First-principles data

## MoV<sub>3</sub>Se<sub>8</sub> in C2/m, (001) biaxial strain, ε = -0.8%
PBEsol results
cell volume per atom: 18.3 A^3/atom

## CaHgF4 in Cmmm
PBE results
cell volume per atom: 17.1 A^3/atom

## Ag2V3S6Te in P-62m
PET-MAD-S 1.6 (machine-learned potential) results
cell volume per atom: 17.9 A^3/atom
experimental value: volume 17.74 Å³/atom (293 K, diffraction)

## wurtzite indium(III) nitride, (0001) biaxial strain, ε = -1.2%
SCAN results
cell volume per atom: 15.3 A^3/atom
experimental value: unstrained InN (P63mc): volume 15.39 Å³/atom (diffraction)

## Ta<sub>4</sub>Co<sub>7</sub>Cu in C2/m, (100) biaxial strain, ε = +0.5%
EAM (force field) results
cell volume per atom: 13.1 A^3/atom

## chalcopyrite CuGaTe2 in I-42d
PET-OMat-S+D3(BJ) (machine-learned potential) results
cell volume per atom: 26.9 A^3/atom

## Ba<sub>2</sub>TiRuO<sub>6</sub> in P4/mmm, (001) biaxial strain, ε = -0.5%
PBEsol results
cell volume per atom: 12.5 A^3/atom

## NbCoB in P-62m
LDA results
remark: doubtful
cell volume per atom: 10.5 A^3/atom

## ordered Mg<sub>0.5</sub>Zn<sub>0.5</sub>O in P3m1, (0001) biaxial strain, ε = +1%
PBE+D3(BJ) results
cell volume per atom: 12.1 A^3/atom

## LiMnAs in P4/nmm, (001) biaxial strain, ε = +0.5%
rSCAN results
cell volume per atom: 18.2 A^3/atom
experimental value: unstrained LiMnAs (P4/nmm): volume 18.72 Å³/atom (diffraction)

## tin(IV) selenide in Ibam
vdW-DF-cx results
cell volume per atom: 32.3 A^3/atom
experimental value: SnSe2 (P-3m1): volume 25.64 Å³/atom (diffraction)

## AgCu<sub>2</sub>Al in F-43m
rev-vdW-DF2 results
cell volume per atom: 14.2 A^3/atom

## Co3Ni2Si10 in C2/m, -3% uniaxial strain along [100]
GFN1-xTB (tight binding) results
cell volume per atom: 13.9 A^3/atom

## delta-niobium mononitride
AM05 results
cell volume per atom: 10.7 A^3/atom
experimental value: volume 10.57 Å³/atom (diffraction)

## diamond (carbon), under an applied pressure of 1.5 GPa
GFN1-xTB (tight binding) results
cell volume per atom: 5.6 A^3/atom
experimental value: C (Fd-3m) at ambient pressure: volume 5.67 Å³/atom (303 K, diffraction)

## MgO in Fm-3m, +0.8% biaxial strain in the (001) plane
LDA results
cell volume per atom: 9.2 A^3/atom
experimental value: unstrained MgO (Fm-3m): volume 9.34 Å³/atom (diffraction)

## LiInPI in R3m
PBEsol results
cell volume per atom: 24.4 A^3/atom

## SnPb<sub>2</sub>CGe<sub>2</sub> in I-4m2
PBEsol results
cell volume per atom: 25.9 A^3/atom

## delafossite CuAlO2 in R-3m
PBEsol results
cell volume per atom: 9.9 A^3/atom
experimental value: volume 10.04 Å³/atom (diffraction)

## Sn2SSe in Pmn21, +2% biaxial strain in the (010) plane
rev-vdW-DF2 results
cell volume per atom: 26.9 A^3/atom

## perovskite RbFeF<sub>3</sub>
PET-OMat-S (machine-learned potential) results
remark: not the ground state
cell volume per atom: 15.3 A^3/atom

## stannite Cu<sub>2</sub>HgGeS<sub>4</sub>, (001) biaxial strain, ε = +2%
PBEsol results
cell volume per atom: 19.7 A^3/atom
experimental value: unstrained Cu2HgGeS4 (I-42m): volume 19.84 Å³/atom (diffraction)

## K2WAgF6 in Fm-3m
PET-MAD-S 1.6 (machine-learned potential) results
cell volume per atom: 17.2 A^3/atom

## InSbNAs in P3m1
LDA results
cell volume per atom: 21.8 A^3/atom

## Ru<sub>7</sub>B<sub>3</sub> in P6<sub>3</sub>mc, (10-10) biaxial strain, ε = +1%
PBEsol results
cell volume per atom: 11.3 A^3/atom
experimental value: unstrained Ru7B3 (P63mc): volume 11.37 Å³/atom (diffraction)

## InSbTe<sub>3</sub> in Cc
PET-OMAD-S (machine-learned potential) results
cell volume per atom: 34.3 A^3/atom

## Ni<sub>3</sub>Al<sub>2</sub> in P4/mmm
PET-OMat-S (machine-learned potential) results
cell volume per atom: 11.8 A^3/atom

## CaZn<sub>2</sub>N<sub>2</sub> in P-3m1
PET-OMAD-S (machine-learned potential) results
cell volume per atom: 12.1 A^3/atom

## ordered W<sub>0.5</sub>Mo<sub>0.5</sub>O<sub>3</sub> in P2<sub>1</sub>/m, (001) biaxial strain, ε = +1%
rev-vdW-DF2 results
cell volume per atom: 12.8 A^3/atom

## ordered Ta<sub>0.5</sub>Nb<sub>0.5</sub>N in P-6m2, (10-10) biaxial strain, ε = +1.2%
PET-OMat-S (machine-learned potential) results
cell volume per atom: 11.0 A^3/atom

## Sn<sub>3</sub>Sb<sub>4</sub> in P6<sub>3</sub>/m, under an applied pressure of 4.5 GPa
MACE-MPA-0 (machine-learned potential) results
cell volume per atom: 25.6 A^3/atom

## GeSi<sub>2</sub> in I-4m2, -2% strain applied along the [001] axis
Tersoff (force field) results
cell volume per atom: 20.7 A^3/atom